Simulation summary

| Crystal | Space group | System | Theory | Remark | Result | lab value |
|---|---|---|---|---|---|---|
| Mg4BC | P-3m1, no. 164 | P-3m1-type order, 100% pairs of dissimilar atoms | TM | - | heat of formation 0.06 eV per atom | - |
| AlGaTe2 | Cm | -1.5% biaxial strain in the (001) plane | DD-r2SCANH | - | calculated minimum vertical band gap 2.503 eV | - |
| ordered Ba0.75Ca0.25Se | P4/mmm, no. 123 | - | r2SCAN | - | effective mass of electrons 0.43 m_e | - |
| NbCo2Ag intermetallic | Pm-3m, no. 221 | - | r2SCAN | - | reflectance at 589 nm 61.27 %; imaginary refractive index (589 nm) 4.028; n(193 nm) 1.202 | - |
| iron monoaluminide | Pm-3m, no. 221 | - | MEAM (force field) | - | cell volume per atom 12.4 A^3/atom | volume = 12.32 Å³/atom (diffraction) |
| calcium cobalt silicide (CaCo2Si2) | I4/mmm, no. 139 | - | PET-OMat-S (machine-learned potential) | - | heat of formation -0.62 eV per atom | - |
| zirconium vanadium copper germanide (ZrVCu2Ge4) | P4mm, no. 99 | - | PBEsol | - | heat of formation -0.36 eV per atom | - |
| SnS2O8 | C2/m, no. 12 | - | G0W0+BSE | - | lowest direct exciton binding energy 1.319 eV; index of refraction at 589 nm (excitons included) 1.683 | - |
| Hf5RhRu4 intermetallic | P4/mmm, no. 123 | (001) biaxial strain, ε∥ = +2%, ε⊥ = 0 | r2SCAN | doubtful | electronic DOS in a window of about ±0.2 eV centered on the Fermi energy 0.333 states/eV per atom; strain-induced change in total energy 19.67 meV atom⁻¹ | - |
| GeSiCSn | Pmm2, no. 25 | - | HSE06 | - | calculated E_gap 0.00 eV | - |
| Fe8Au intermetallic | Immm, no. 71 | antiferromagnetic order between adjacent (001) planes | HSE06 | - | calculated E_gap 0.00 eV | - |
| barium magnesium copper arsenide (Ba3Mg2Cu2As4) | P-3m1, no. 164 | - | LDA | - | median photon energy hν for optical transitions 2.695 eV | - |
| niobium titanium tungsten carbide (Nb2TiWC4) | P3m1, no. 156 | - | HSEsol+SOC | - | calculated E_gap 0.00 eV | - |
| magnesium molybdenum oxide (Mg2MoO5) | Cmcm, no. 63 | at p = 10 GPa | TASK | - | effective mass of electrons 1.32 m_e | - |
| InGa5PSb5 | P3m1, no. 156 | - | PET-OMat-S (machine-learned potential) | - | heat of formation -0.12 eV per atom | - |
| α′-Ag3In | Pm-3m | -1.2% uniaxial strain along [110] | r2SCAN | - | cell volume per atom 18.3 A^3/atom | unstrained Ag3In (Pm-3m): volume = 17.79 Å³/atom (diffraction) |